1. cesium lithium mercury sulfide (CsLi3Hg2S4) (P3m1, no. 156): r2SCAN+rVV10 calculated band gap 1.2 eV
2. CuCl (P-43m): r2SCAN+rVV10 net moment 0.0 μB/atom
3. rubidium europium gadolinium sulfide (RbEuGdS3) (P3m1, no. 156): DFT (PBE) volume 28 Å³/atom
4. Hg3I2Te2 (I213, no. 199): HSE06+D3 volume 34 Å³/atom; vs experiment: Hg3I2Te2 (C2/c): volume 34.77 Å³/atom (diffraction)
5. AgBI4 (P-42c): r2SCAN+rVV10 density 4.79 g/cm³, cohesive energy 2.67 eV/atom
6. cesium tin iodide (CsSnI3) (P63, no. 173): HSE06 hybrid DFT calculated band gap 3.4 eV
7. kotoite-type B2Ni3O6: r2SCAN+U net moment 0.0 μB/atom
8. Mg2S4Si (I-4, no. 82): r2SCAN meta-GGA volume 22 Å³/atom
9. cesium protactinium sulfide (CsPaS3) (P63/mmc, no. 194): r2SCAN+rVV10 net moment 0.0 μB/atom
10. ordered inverse spinel Co2O4Ti: r2SCAN+U+rVV10 density 5.07 g/cm³; vs experiment: Co2O4Ti (phase not stated): density 5.1 g/cm³ (cubic crystals)
11. intermetallic HfZr2 (P-62m, no. 189): r2SCAN meta-GGA density 8.64 g/cm³, cohesive energy 5.90 eV/atom, states at Fermi level 0.73 per eV per atom
12. H3PS (R3m, no. 160): r2SCAN+D4 density 1.48 g/cm³, energy above competing phases 16 meV/atom